Compound & Space group & System & Method & Remark & Result & measured \\
\hline
Co-Cu-Sn compound Co2CuSn & Fm-3m & - & r²SCAN & - & mean atomic volume 12.7 Å³ per atom & - \\
magnesium vanadium sulfide Mg3V2S8 & R-3m & - & PBEsol & - & ΔE_f -0.79 eV/atom & - \\
C12H6N2O2S2 & P21/c & at 2 GPa & PET-MAD-S 1.6+D3(BJ) (machine-learned potential) & - & mean atomic volume 10.2 Å³ per atom & C12H6N2O2S2 (P21/c) at ambient pressure: volume = 11.47 Å³/atom (171 K, diffraction) \\
rock-salt indium mononitride & Fm-3m & - & r²SCAN & - & arithmetic mean of the Voigt and Reuss shear moduli 109.3 GPa; Hill-averaged Young's modulus 274.2 GPa; second-order elastic constant C11 293.2 GPa; second-order elastic constant C12 132.1 GPa; second-order elastic constant C44 134.2 GPa & - \\
magnesium aluminum selenide MgAl2Se4 & Ima2 & ordered, space group C2 & SCAN & doubtful: it includes the strain energy of another functional's geometry & energy difference ΔE with respect to the P-42m ordered configuration 30.93 meV/atom & - \\
C14H16N2O6 & P-1 & at 4 GPa & HSE06+D3(BJ) & doubtful & CBM effective mass 2.97 mₑ & - \\
ZrSi3C2Ge2 & Cm & at 1.5 GPa & MACE-MPA-0 (machine-learned potential) & - & mean atomic volume 14.8 Å³ per atom & - \\
Zr2VMnGe2 & P-4m2 & - & r²SCAN & doubtful & ΔE_f -0.72 eV/atom & - \\